DFT results

ordered CaZn$_{0.5}$Cd$_{1.5}$GaAl in C2, no. 5 was studied in HSE06, where its DOS near E$_F$ (about ±0.2 eV) equals 0.265 states/eV per atom.
gallium(III) sulfide (Ga$_2$S$_3$) in Imm2, no. 44 was studied in PET-OMAD-S (machine-learned potential), where its mean atomic volume equals 21.3 A^3/atom. In experiments on Ga2S3 (Cc), the volume is 21.34 Å³/atom (294 K, diffraction).
Mo2VRh in P4/mmm was studied in rVV10, where its DOS near E$_F$ (about ±0.2 eV) equals 1.133 states/eV per atom and its average v$_F$ equals 2.808 10⁵ m/s.
Within PBEsol, RuK$_2$O$_2$F in P$\bar{3}$m1, no. 164 is found to have a C13 of 53.38 GPa, a C33 of 148.7 GPa, a C44 of 47.96 GPa, a max. atomic spin moment m$_s$ of 0.400 μB, a ν$_{VRH}$ of 0.291 and a polycrystalline longitudinal sound velocity of 5.790 km/s.
ordered Si$_{0.5}$Ge$_{1.5}$N$_2$O in P1, no. 1 was studied in PBEsol, where its mean electronic dielectric constant ε$_∞$ equals 4.117 and its static refractive index n(0) averaged over directions equals 2.029.
Within vdW-DF-C09, ordered KMgP$_{0.5}$Sb$_{0.5}$ in P4mm, no. 99 is found to have a mean atomic volume of 27.8 A^3/atom.
SnCa$_2$Te$_3$ in Immm, no. 71 was studied in LDA, where its mean atomic volume equals 30.4 A^3/atom.
Within AM05, AlB$_3$PAs$_3$ in Pm, no. 6 is found to have a DOS near E$_F$ (about ±0.2 eV) of 0.056 states/eV per atom.
BaNiZnBr6 in P312 was studied in PBEsol, where its compression modulus equals 32 GPa.
VCu$_2$S$_4$ in P$\bar{4}$2m, no. 111 (+2.4% biaxial strain in the (001) plane, other dimensions held) was studied in HSE06+D3(BJ) (remark: without LO-TO splitting), where its ω$_{max}$(Γ) equals 477 cm^-1.
Au$_2$MgCa in P4/mmm, no. 123 was studied in r²SCAN+SOC, where its enthalpy of formation equals -0.71 eV per atom.
Pt$_2$TiSe$_6$ in P$\bar{3}$m1, no. 164 (at 2 GPa) was studied in rVV10, where its softest optical mode frequency at q = 0 (negative if unstable) equals 31.78 cm^-1.
Within WC, HfZrNiGa3 in R3m is found to have a DOS near E$_F$ (about ±0.4 eV) of 0.778 states/eV per atom.
Ga$_2$AsTe in R$\bar{3}$m, no. 166 was studied in PBEsol, where its compression modulus equals 70 GPa.
Within PBEsol, TaTi$_2$GeSi$_5$ in C2, no. 5 is found to have a Debye temperature from elastic constants of 627.2 K.
Within r2SCAN, Zn$_3$Mg$_3$S$_2$Se$_4$ in Cm, no. 8 (+2% uniaxial strain along [010]) is found to have a softest optical mode frequency at q = 0 (negative if unstable) of 55.34 cm^-1.
Within Stillinger-Weber (force field), wurtzite zinc sulfide in P6$_3$mc, no. 186 (+2.25% shear strain between [1-100] and [0001]) is found to have a softest optical mode frequency at q = 0 (negative if unstable) of 86.42 cm^-1.
Within r2SCAN, Nb$_3$ZrC$_4$ in Pm$\bar{3}$m, no. 221 is found to have a softest optical mode frequency at q = 0 (negative if unstable) of 203.5 cm^-1.
Within r²SCAN+D3(BJ), AgMgBaGe$_2$ in I$\bar{4}$m2, no. 119 is found to have a DOS near E$_F$ (about ±0.2 eV) of 0.251 states/eV per atom.
Within PBEsol, CuAg$_5$ in Pmmm, no. 47 is found to have a DOS near E$_F$ (about ±0.2 eV) of 0.267 states/eV per atom, an isotropically averaged Drude plasma energy of 8.765 eV and a directionally averaged resistivity–mean free path product of 8.443 10⁻¹⁶ Ω m².
RhSrGe$_3$ in I4mm, no. 107 (at 5 GPa) was studied in PBEsol (remark: without LO-TO splitting), where its ω$_{max}$(Γ) equals 269 cm^-1.
Within r2SCAN, Co$_3$RuZr$_2$ in R$\bar{3}$m, no. 166 (remark: doubtful: the cells may be in different spin or electronic states, so their differences needn't come from the stated change) is found to have a DOS near E$_F$ (about ±0.2 eV) of 1.094 states/eV per atom.
ordered Na$_{0.5}$Li$_{0.5}$CaSb$_{0.5}$P$_{0.5}$ in Pm, no. 6 was studied in HSEsol (remark: doubtful), where its harmonic mean of the directional hole effective masses equals 1.173 m_0.
Within r²SCAN+D3(BJ), Se in Cmcm is found to have a mean atomic volume of 29.2 A^3/atom. Experimentally, Se (P21/c) has a volume of 30.13 Å³/atom (diffraction).
GeSc$_4$STe$_6$ in P$\bar{3}$m1, no. 164 was studied in r²SCAN+rVV10, where its mean atomic volume equals 27.8 A^3/atom.
gallium(II) sulfide (GaS) in Fmm2, no. 42 was studied in SevenNet-l3i5+D3(BJ) (machine-learned potential), where its mean atomic volume equals 21.4 A^3/atom. Measurements on GaS (P63/mmc) find a volume of 21.57 Å³/atom (diffraction).
Within PET-OMat-S (machine-learned potential), NaPN$_2$ in Fd$\bar{3}$m, no. 227 is found to have a softest optical mode frequency at q = 0 (negative if unstable) of -318.6 cm^-1.
Within HSE06, ScBaSe$_2$ in R$\bar{3}$m, no. 166 is found to have a DOS near E$_F$ (about ±0.2 eV) of 0.409 states/eV per atom, an average v$_F$ of 5.673 10⁵ m/s, a Hill-averaged shear modulus G$_H$ of 35.90 GPa, a polycrystalline Young's modulus (Hill) of 89.74 GPa, a C11 of 97.81 GPa and a C12 of 28.12 GPa.
PuCs$_2$Br$_5$Cl in Cm, no. 8 was studied in HSE06+SOC, where its computed E$_g$ equals 2.33 eV.
RbSc2Cl7 in Cmmm was studied in GW (G₀W₀@HSE06), where its computed min. direct gap equals 5.480 eV.
Within BEEF-vdW, ordered Hf$_{0.5}$Zr$_{0.5}$RhAs in P$\bar{4}$m2, no. 115 is found to have a compression modulus of 144 GPa.
Within HSE06, InGa5ScSb7 in R3m is found to have an enthalpy of formation of -0.28 eV per atom.